First-principles data

Within SevenNet-0 (machine-learned potential), Al2Sr (#129) is found to have a volume per atom of 26.7 Å³/atom.
Within GAM, TiTa3C2 (#164) is found to have a volume per atom of 13.4 Å³/atom.
PtWTaTi (#216) was studied in LDA, where its volume per atom equals 15.5 Å³/atom.
Within rMS-RPBEl, ZnNi2Mo (#123) is found to have a volume per atom of 12.3 Å³/atom.
Within PBEsol, CuSr2O3 (#71) (under uniaxial strain of +2% in the [001] direction) is found to have a volume per atom of 14.3 Å³/atom. When unstrained CuSr2O3 (Immm) is measured, the volume is 14.54 Å³/atom (diffraction).
Within r²SCAN, RuPt5 (C2/m) is found to have a volume per atom of 15.0 Å³/atom.
HgMg2Ge (#225) was studied in vdW-DF2, where its volume per atom equals 22.3 Å³/atom.
Within rVV10, Sc2GeS4 (R-3m) is found to have a volume per atom of 23.3 Å³/atom.
Within PET-OMAD-S (machine-learned potential), Cd2MgS2Se (#44) is found to have a volume per atom of 25.1 Å³/atom.
TaKO3 (#221) (under uniaxial strain of +1% in the [110] direction) was studied in LDA, where its volume per atom equals 12.4 Å³/atom. Experiment gives unstrained TaKO3 (Pm-3m) a volume of 12.69 Å³/atom (298 K, diffraction).
SnCu2S3 (#44) was studied in PBEsol, where its volume per atom equals 19.5 Å³/atom. Experiment gives SnCu2S3 (Cc) a volume of 20.06 Å³/atom (293 K, diffraction).
AuK5I4 (#12) was studied in PBEsol, where its volume per atom equals 41.7 Å³/atom.
Sr4Ir4AlCdSi2 (I4mm) was studied in PET-OMat-S (machine-learned potential), where its volume per atom equals 24.2 Å³/atom.
Within r²SCAN, InYCO (#166) is found to have a volume per atom of 15.7 Å³/atom.
CsBrF2 (#166) ((0001) plane strained biaxially by +0.75%) was studied in r2SCAN+D3(BJ), where its volume per atom equals 23.2 Å³/atom.
Hf3ZrSi2 (Fmm2) was studied in r²SCAN, where its volume per atom equals 18.8 Å³/atom.